crystal, symmetry, system, functional, remark, result, observed
trigonal Ti2Mo2Se5Te3, P3m1, under biaxial strain of +2% in the (0001) plane, vdW-DF3-opt1, -, atomic volume 23.3 Å3/atom, -
monoclinic MgSbSe2I, C2/m, under uniaxial strain of -0.8% in the [100] direction, GGA-PBEsol, -, energy difference ΔE with respect to the unstrained lattice 0.226 meV/atom; σ_uniaxial (tensile > 0) -0.336 GPa, -
rhombohedral Li5Br4F, R-3m, -, LAK, -, electron effective mass m* 0.79 m_0, -
cubic titanium carbide, -, under uniaxial strain of +2% in the [111] direction, HISS, -, calculated electronic band gap 0.00 eV, -
hexagonal InGa2Sb3, P6_3mc, -, GGA-PBEsol, doubtful, c-axis lattice thermal conductivity at 300 K 7.871 W/mK, -
monoclinic YO2, C2/m, -, GGA-PBEsol, without LO-TO splitting, maximum zone-center phonon frequency (no LO-TO splitting) 887 cm⁻¹, -
Be2Mg2STe3, Pmm2, -, BLYP+D4, without LO-TO splitting, maximum zone-center phonon frequency (no LO-TO splitting) 503 cm⁻¹, -
YVOSe2, C2/m, -, DFT-LDA, -, density of states within about 0.2 eV of the Fermi energy 0.820 states/eV per atom; spin polarization near the Fermi level 96.94 %; highest spin moment of any atom 1.833 μB, -
rhombohedral InGa2BP4, R3m, -, HISS, -, atomic volume 19.1 Å3/atom, -
orthorhombic Tl2ICl, Amm2, under biaxial strain of -0.5% in the (001) plane, rVV10, -, atomic volume 35.5 Å3/atom, -
monoclinic Nb10CoRh, C2/m, under biaxial strain of +3% in the (100) plane, r²SCAN, -, density of states within about 0.4 eV of the Fermi energy 0.957 states/eV per atom; energy difference ΔE with respect to the unstrained lattice 23.00 meV/atom; direction-averaged in-plane stress σip (positive for tension) 6.909 GPa, -
tetragonal HfZn, P4/mmm, -, GGA-PBEsol, -, atomic volume 17.3 Å3/atom, -
BaCaMo2N2, P-4m2, -, PET-MAD-S 1.6 (machine-learned potential), -, bulk modulus B 99 GPa, -
Ag2CaPbBr6, R3, -, GGA-PBEsol, without LO-TO splitting, maximum zone-center phonon frequency (no LO-TO splitting) 177 cm⁻¹, -
tetragonal K2RuClBr5, I4mm, -, vdW-DF2, -, atomic volume 30.6 Å3/atom, -
rhombohedral GaSbO3, R3m, under 1.5 GPa, SG4, without LO-TO splitting, maximum zone-center phonon frequency (no LO-TO splitting) 676 cm⁻¹, -
cubic MoRu, Pm-3m, constrained to the VRu lattice, revTPSS, -, density of states within about 0.2 eV of the Fermi energy 1.807 states/eV per atom; average Fermi velocity 3.794 10⁵ m/s, -
hexagonal ZrTiB4, P6/mmm, -, HSEsol+SOC, -, calculated electronic band gap 0.00 eV, -
monoclinic Li6YLuAs4, C2/m, under biaxial strain of +3% in the (100) plane, DD-RSH-CAM+SOC, -, calculated electronic band gap 0.58 eV, -
monoclinic SiO2 (silica), C2, under uniaxial strain of -1.5% in the [100] direction, HSE, -, calculated Eg^dir 7.558 eV, "unstrained SiO2 (P42/mnm): optical gap 8.75 eV (single crystal, 290 K, optical absorption threshold)"
orthorhombic Sr4SeS3, Cmmm, -, r2SCAN+rVV10, doubtful, electron effective mass m* 0.40 m_0, -
rhombohedral Cu3SeS, R3, -, r2SCAN+SOC, -, density of states within about 0.4 eV of the Fermi energy 0.698 states/eV per atom; mixing enthalpy with respect to R32 Cu3S2 and R32 Cu3Se2 4.700 meV/atom, -
tetragonal Y2ScMg, P4mm, -, HSE, -, density of states within about 0.2 eV of the Fermi energy 0.943 states/eV per atom; average Fermi velocity 2.619 10⁵ m/s, -
monoclinic La2Lu2S4TeSe, C2, -, SG4, -, atomic volume 29.7 Å3/atom, -
Cu3Au-type Cu3Pt, -, -, MS2, -, atomic volume 12.3 Å3/atom, -
ZrSHCl, R3m, -, r2SCAN+D3(BJ), -, electron effective mass m* 1.03 m_0, -
Ta6MoRh, Cmmm, -, GGA-PBEsol, -, atomic volume 16.7 Å3/atom, -
orthorhombic Rb2PdSe2, Immm, -, DFT-LDA, -, formation enthalpy -0.98 eV/atom, -
MgZn2O3, I-4m2, at 4 GPa, HSE, -, calculated Eg^dir 3.122 eV, "MgZn2O3 (alloy, P63mc): band gap 3.99 eV (film, optical transmission)"
tetragonal AuCd4, I4/mmm, -, GGA-PBEsol, -, atomic volume 19.9 Å3/atom, -
BaZnOTe, P3m1, -, r²SCAN, -, hole effective mass mh* harmonically averaged over directions 0.319 m_0, -
SnGeO4, Cmmm, +3% biaxial strain in the (001) plane, B1WC, -, calculated electronic band gap 2.30 eV, -